DFT results

[r2SCAN] chalcopyrite magnesium silicon phosphide (I-42d), point defect Re_Mg, 25% Re doping: cell length a = 5.589 Å, c-axis length = 10.42 Å, average distance from the impurity site to the 4 nearest atoms = 2.314 Å, volumetric strain based on volume per atom = -2.496 %
[r2SCAN] tetragonal HfTaGe (P4/nmm): cell length a = 3.834 Å, c-axis length = 7.440 Å, D_calc = 13.12 g/cc, mean nearest-neighbour distance = 2.746 Å, shortest interatomic distance = 2.711 Å
[r2SCAN] stannite Cu2ZnGeS4 (I-42m), Cl substituting for S, 12.5% Cl: cell length a = 5.342 Å, c-axis length = 10.78 Å, average distance from the impurity site to the 4 nearest atoms = 2.539 Å, volumetric strain based on volume per atom = 3.754 %
[r2SCAN] Hf4NiAl (I422), Zn substituting for Al, 1 in 4: cell length a = 6.667 Å, c-axis length = 5.051 Å, average distance from the impurity site to the 2 nearest atoms = 2.524 Å, volumetric strain based on volume per atom = -0.528 %
[r2SCAN] tetragonal TiNi2Ga (P4/mmm): cell length a = 3.022 Å, c-axis length = 5.576 Å, D_calc = 7.663 g/cc, mean nearest-neighbour distance = 2.544 Å, shortest interatomic distance = 2.537 Å
[r2SCAN] cubic Ti3Te (Pm-3m): cell length a = 4.128 Å, D_calc = 6.403 g/cc, mean nearest-neighbour distance = 2.919 Å, shortest interatomic distance = 2.919 Å
[r2SCAN] tetragonal Sc2Pt2In (P4/mbm): cell length a = 7.548 Å, c-axis length = 3.342 Å, D_calc = 10.38 g/cc, mean nearest-neighbour distance = 2.772 Å, shortest interatomic distance = 2.727 Å
[r2SCAN] triclinic Zr5Ni2 (P-1): cell length a = 5.782 Å, length of lattice vector b = 6.297 Å, c-axis length = 8.236 Å
[r2SCAN] rhombohedral Yb3Pd4 (R-3) (remark: doubtful): cell length a = 13.02 Å
[r2SCAN] D022 niobium trialuminide, point defect In_Al (site 2 of 2), 2.08% In doping: cell length a = 3.841 Å, c-axis length = 8.603 Å, average distance from the impurity site to the 12 nearest atoms = 2.877 Å, volumetric strain based on volume per atom = 0.635 %
[r2SCAN] cubic YIn7 (Fm-3m): cell length a = 9.362 Å
[r2SCAN] monoclinic TaW3Mo3N7 (Cm): cell length a = 7.575 Å, length of lattice vector b = 2.871 Å, c-axis length = 13.17 Å
[PBEsol] monoclinic Co2Ni2GeSi3 (Pm): cell length a = 5.209 Å, length of lattice vector b = 3.169 Å, c-axis length = 5.775 Å
[r2SCAN] tetragonal RaAgSF (P4/nmm), point defect Hg_Ag, 1-in-8 replacement: cell length a = 4.353 Å, c-axis length = 9.591 Å, average distance from the impurity site to the 4 nearest atoms = 2.853 Å, volumetric strain based on volume per atom = 1.371 %
[r2SCAN] monoclinic Cu2ZnSiS3Se (Cm), point defect Co_Cu, 1-in-8 replacement: cell length a = 7.517 Å, length of lattice vector b = 7.443 Å, c-axis length = 6.520 Å, average distance from the impurity site to the 4 nearest atoms = 2.308 Å, volumetric strain based on volume per atom = -0.061 %
[r2SCAN] rhombohedral K8Na3Tl13 (R-3m): cell length a = 11.13 Å, c-axis length = 23.38 Å [expt.: a = 11.089, c = 23.154 Å (X-ray diffraction)]
[HSE06] ferroelectric LiNbO3 (R3c), Cu substituting for Li, 25% Cu: cell length a = 5.167 Å, c-axis length = 13.90 Å, average distance from the impurity site to the 6 nearest atoms = 2.379 Å, volumetric strain based on volume per atom = 1.743 %
[HSE06] CdInGaO4 (Cm), Cu substituting for Cd, 1 in 4: cell length a = 10.81 Å, length of lattice vector b = 6.108 Å, c-axis length = 6.261 Å, average distance from the impurity site to the 6 nearest atoms = 2.143 Å, volumetric strain based on volume per atom = -2.397 %
[r2SCAN] monoclinic Li2PbSnS2Se2 (C2), point defect Te_S, 1-in-8 replacement: cell length a = 11.01 Å, length of lattice vector b = 6.815 Å, c-axis length = 6.788 Å, average distance from the impurity site to the 3 nearest atoms = 2.732 Å, volumetric strain based on volume per atom = 3.837 %
[r2SCAN] tetragonal Ba2MgAg7 (P-4m2): cell length a = 4.600 Å, c-axis length = 11.89 Å
[r2SCAN] trigonal Cu2HfAs2 (P-3m1): cell length a = 3.924 Å, c-axis length = 6.350 Å
[r2SCAN] orthorhombic KLi2As (Pmmn): cell length a = 4.445 Å, length of lattice vector b = 6.670 Å, c-axis length = 6.278 Å [expt.: a = 4.458, b = 6.715, c = 6.27 Å (on the paper's own axes)]
[r2SCAN] monoclinic Y6In5Ga (C2/m): cell length a = 5.275 Å, length of lattice vector b = 15.82 Å, c-axis length = 7.436 Å
[r2SCAN] triclinic K2BaCd2Te4 (P-1), point defect Sb_Cd, 1-in-6 replacement: cell length a = 4.816 Å, length of lattice vector b = 8.710 Å, c-axis length = 9.307 Å, average distance from the impurity site to the 4 nearest atoms = 3.149 Å, volumetric strain based on volume per atom = 0.390 %